ReMoS3Se (Pmm2, no. 25), uniaxial strain ε = -1.6% along [010]
functional: rev-vdW-DF2
lattice parameter a: 3.168 Å
unit-cell parameter b: 12.30 Å
unit-cell parameter c: 5.540 Å
theoretical density: 7.037 g/cm^3
mean nearest-neighbor separation: 2.421 Å
distance from molybdenum to the closest atom in its first coordination shell: 2.395 Å

Ta2O5 (C2/m, no. 12)
functional: optB86b-vdW
computed Eg (direct): 3.315 eV
measured: Ta2O5 (Amm2): band gap 4.0 eV (powder, diffuse reflectance)

Ir3TiO8 (P2/m, no. 10), uniaxial strain ε = +3% along [001]
functional: DFT (LDA)
lattice parameter a: 4.365 Å
unit-cell parameter b: 3.101 Å
unit-cell parameter c: 9.242 Å
theoretical density: 9.989 g/cm^3
mean nearest-neighbor separation: 1.954 Å
distance from titanium to the closest atom in its first coordination shell: 1.956 Å

21R-SiC, uniaxial strain ε = +1.5% along [0001]
functional: PBE+D3(BJ)
harmonic average of the effective mass of holes over crystal directions: 0.725 m_0
measured: SiC (6H, P63mc): hole mass 1 m_e (p-type, Hall measurements)

Mo2S3Se (P3m1, no. 156)
functional: GFN1-xTB (tight binding)
remark: doubtful: it relaxed to a cell whose proportions differ from the given one's by over 8%
computed Eg (direct): 0.940 eV

MoWN2 (P-3m1, no. 164), uniaxial strain ε = -4.5% along [1-100]
functional: DFT-PBE
average transverse strain: 1.192 %

Ti4GeSi7 (C2, no. 5), shear strain of +1.2% between the [001] and [010] directions
functional: DFT-PBEsol
near-Fermi-level density of states (DOS, window half-width ≈ 0.4 eV): 0.365 states/eV per atom

AlGaN2 (P3m1, no. 156), under biaxial strain of +1% in the (0001) plane
functional: DFT-PBE
ε⊥ (normal to the (0001) plane): -0.493 %

Bi2O2Se (I4/mmm, no. 139)
functional: r2SCAN+D3(BJ)
harmonic average of the effective mass of holes over crystal directions: 0.524 m_0
measured: hole mass 2.41 m_e (single crystal, longitudinal, ARPES)

ScBN2 (R3m)
functional: SevenNet-l3i5 (machine-learned potential)
enthalpy of formation: -0.79 eV/atom

kesterite SnNiCu2S4, under biaxial strain of -2.25% in the (001) plane
functional: SevenNet-l3i5 (machine-learned potential)
V/N: 19.2 Å^3/atom

HgCdSTe (Pmm2, no. 25)
functional: PBE+D4
remark: without LO-TO splitting
highest Γ-point phonon frequency: 243 cm⁻¹

AlGaP2 (R3m, no. 160), at a pressure of 6 GPa
functional: DFT-PBEsol
remark: doubtful: the k-points may have missed a band edge, or a crossing of bands
me*: 0.36 m_0

HgCsAs3O6 (R3, no. 146)
functional: DFT-PBEsol
me*: 1.03 m_0

PbEuSeTe (R3m, no. 160)
functional: r2SCAN+rVV10
total magnetic moment per atom: 1.75 μB/atom

Na6CSe (R-3m)
functional: DFT-PBEsol
lattice parameter a: 4.687 Å
unit-cell parameter c: 33.81 Å
theoretical density: 1.773 g/cm^3
mean nearest-neighbor separation: 2.649 Å